crystal & symmetry & case & lab value & method & remark & net spin moment [μ_B/atom] \\
\hline
Mn-Al compound MnAl & P4/mmm & -2.25% strain along [001], no Poisson relaxation & - & MS-PBEl & - & 1.23 \\
Mo-Ru compound MoRu & Pm$\bar{3}$m & - & - & HISS & - & 0.89 \\
Al-Mn compound Al$_7$Mn$_2$ & C2/m & - & - & r2SCAN meta-GGA & - & 0.47 \\
Cr-Sn compound CrSn & P2$_1$3 & - & - & v2-sregTM & not the ground state & 0.99 \\
Rb2MnFeC6N6 & Fm-3m & +0.5% uniaxial strain along [111] & - & r2SCAN meta-GGA & - & 0.06 \\
Pt-Ni-Au compound PtNi$_6$Au & P4/mmm & - & - & SOGGA & - & 0.50 \\
Mn3Si & Fm-3m & - & - & HISS & - & 3.11 \\
Ag-Cu-Ru compound Ag$_3$CuRu$_2$ & Amm2 & under biaxial strain of +1.5% in the (001) plane & - & DFT (PBEsol) & - & 0.00 \\
Li2NiBr5 & Cm & +1.6% biaxial strain in the (010) plane, other dimensions held & - & r2SCAN meta-GGA & - & 0.00 \\
Cr$_4$Mg$_2$CAs & P$\bar{3}$m1 & - & - & r2SCAN meta-GGA & - & 1.44 \\
Fe$_4$N$_3$ (iron nitride) & I4/mmm & ferromagnetically ordered & - & rMS-RPBEl & - & 1.14 \\
inverse Heusler Fe$_2$CoSi & F$\bar{4}$3m & - & saturation moment per atom = 1.3 μB (polycrystal, 1.8 K, SQUID magnetometry) & GAM & - & 1.46 \\